Calculated properties

DFT (r2SCAN) predicts that ScCuBaS3 [Cmcm, No. 63] has an enthalpy of formation of -1.89 eV per atom.

hybrid DFT (HSE06) gives Tc2La2O7 [Fd-3m, No. 227] a calculated band gap of 2.77 eV.

DFT (r2SCAN) predicts that MnN [F-43m, No. 216] has a V/N of 11.0 Å³/atom.

hybrid DFT (HSE06) predicts that Pa3In7O18 [P-1, No. 2] has a calculated minimum direct band gap of 3.82 eV.

DFT (r2SCAN) predicts that RuCrSrBaO6 [P63mc, No. 186] has an enthalpy of formation of -2.42 eV per atom.

DFT (r2SCAN) predicts that Be23Fe4B4 [R-3m, No. 166] (remark: the magnetic order is undecided) has a largest atom-resolved magnetic moment of 0.70 μB, a saturation magnetisation μ_0M_s of 0.05 T, an absolute spin polarisation at the Fermi level of 2 % and an energy gain of the FM state over the most stable alternative spin configuration of 1 meV per magnetic atom.

DFT (r2SCAN) predicts that Cr3KCs2H12 [R-3m, No. 166] has a K0 of 29 GPa.

DFT (r2SCAN) gives Mn3FeTe6 [P-31c] an enthalpy of formation of -0.33 eV per atom.

DFT (r2SCAN) predicts that the (100) surface of FeNi2Pt2 [P4/m] has a surface energy γ of 2.19 J m-2.

r2SCAN+U predicts that Ca3Fe2Se6O18 [R-3c, No. 167] has a net magnetic moment μ of 0.00 μ_B/atom.

r2SCAN+rVV10 gives Au2Mn2Te [Cmcm, No. 63] a net magnetic moment μ of 0.00 μ_B/atom.

the learned potential PET-MAD, at its own relaxed structure and not DFT's gives YGeN2 [P2/m, No. 10] a mean atomic volume of the MLFF-optimized structure of 14.00 Å³/atom, an E_f (MLIP energies, MLIP-relaxed geometries) of -0.926 eV per atom and an energy relative to competing phases from a machine-learning potential at its own optimized geometries of 132 meV atom⁻¹.

DFT (r2SCAN) gives InSi [Cccm, No. 66] a V/N of 23.6 Å³/atom.

DFT (r2SCAN) gives SrCrCoPdP3 [P21/m] an enthalpy of formation of -0.64 eV per atom.

r2SCAN+U+rVV10 gives MoOBr3 [P42nm, No. 102] a shear modulus G of 12 GPa and an elastic modulus (E) of 30 GPa.

DFT (r2SCAN) gives LaCrS3 [Pnma] a net magnetic moment μ of 0.00 μ_B/atom.

Measurements on SrTcO3 (perovskite, Pnma) find an ordered moment of 1.9 μB (powder, for Tc, earlier experiment). DFT (r2SCAN) predicts that SrTcO3 [Pm-3m] has a largest atom-resolved magnetic moment of 1.46 μB, a saturation magnetisation μ_0M_s of 0.00 T and an energy gain of the FM state over the most stable alternative spin configuration of -440 meV per magnetic atom.

r2SCAN+rVV10 predicts that MgNb2RuSe6 [P2/m] (remark: the magnetic order is undecided) has a net magnetic moment μ of 0.01 μ_B/atom.

In the lab, WMnCa2O6 (P21/c) shows an ordered moment of 4.91 μB (for Mn, 1.9 K, neutron powder diffraction). r2SCAN+U gives double perovskite WMnCa2O6 a largest atom-resolved magnetic moment of 4.20 μB, a saturation magnetisation μ_0M_s of 0.00 T and an energy gain of the FM state over the most stable alternative spin configuration of -7 meV per magnetic atom.

r2SCAN+rVV10 predicts that Bi2FeW [P-3m1, No. 164] has an enthalpy of formation of 0.10 eV per atom.

DFT (r2SCAN) gives GaNi2Mn2As(10-1) surface [P21/m, No. 11] a work function of 4.18 eV.

r2SCAN+rVV10 predicts that GeTe(0001) surface [R3m, No. 160] has a surface energy γ of 0.08 J m-2.

DFT (r2SCAN) gives Al2RuFe [P4/mmm, No. 123] a calculated band gap of 0.00 eV.

r2SCAN+rVV10 predicts that ZrPdF8 [Pmn21, No. 31] has an enthalpy of formation of -2.70 eV per atom.